DFT results

Crystal; Symmetry; System; Theory; Remark; Result; measured
MoSeTe; -; two-dimensional (2D) nanosheet, in-plane ε_xx = ε_yy = +0.5%; HSE06; -; theoretical minimum direct band gap 1.753 eV; -
PtIrGe2; Pmc21; -1.6% (001) biaxial strain; PBEsol; -; "largest Ir–ligand distance in the first coordination shell 2.982 Å; out-of-plane strain normal to (001) 1.376 %"; -
K6Si2O7; P21/c; -; r²SCAN; -; "minimum first-shell distance around Si 1.624 Å; largest Si–ligand distance in the first coordination shell 1.683 Å"; -
HfPt3Si4; Pm; -; r²SCAN; -; cell volume per atom 16 Å³ per atom; -
AlB5N6; P-62m; uniaxial strain ε = -4.5% along [1-100]; GFN1-xTB (tight binding); -; cell volume per atom 10 Å³ per atom; -
SbFeO3; R3m; -; revTPSS; -; electron effective mass 2.50 m_e; -
NbWO5; I4mm; -; PBEsol; -; near-Fermi-level density of states (DOS, window half-width ≈ 0.2 eV) 0.279 states/eV per atom; -
1T-NbTe2; P-3m1; +3% (0001) biaxial strain; PBE+D3(BJ); -; cell volume per atom 26 Å³ per atom; unstrained NbTe2 (C2/m): volume 26.20 Å³/atom (diffraction)
WMoO6; P4mm; -; MACE-MPA-0 (machine-learned potential); without LO-TO splitting; highest-frequency Γ mode without LO–TO splitting 964 1/cm; -
ScBiO2S; I4mm; using the ScBiO2Se cell parameters; PBEsol; -; frequency of the lowest Γ-point optical mode (negative values denote imaginary frequencies) -67.41 1/cm; -
ZrCl4; P2/c; +0.75% shear strain between [010] and [001]; PBE+D3(BJ); -; "strain energy per atom 0.049 meV atom⁻¹; shearing stress 0.073 GPa"; -
TaSiC2; P63mc; -; PBE; -; "lattice parameter a 3.211 Å; c lattice constant 11.13 Å; crystallographic density D_x 7.790 g/cm3; average distance from each atom to its closest neighbor 1.968 Å; minimum first-shell distance around C 1.937 Å; largest C–ligand distance in the first coordination shell 2.173 Å"; -
RuIrCu6Al8; Cmmm; uniaxial strain ε = +0.5% along [100]; MACE-MPA-0 (machine-learned potential); -; cell volume per atom 13 Å³ per atom; -
RbAlO2; Fd-3m; -; PBEsol; -; cell volume per atom 16 Å³ per atom; volume 15.47 Å³/atom (diffraction)
PbMnCl2I2; -; two-dimensional (2D) nanosheet, in-plane ε_xx = ε_yy = +1.2%; PBEsol; -; ionization potential 5.9 eV; -
CuZnS2; P3m1; -; PBE; -; "C13 47.18 GPa; C33 123.9 GPa; C44 17.83 GPa"; -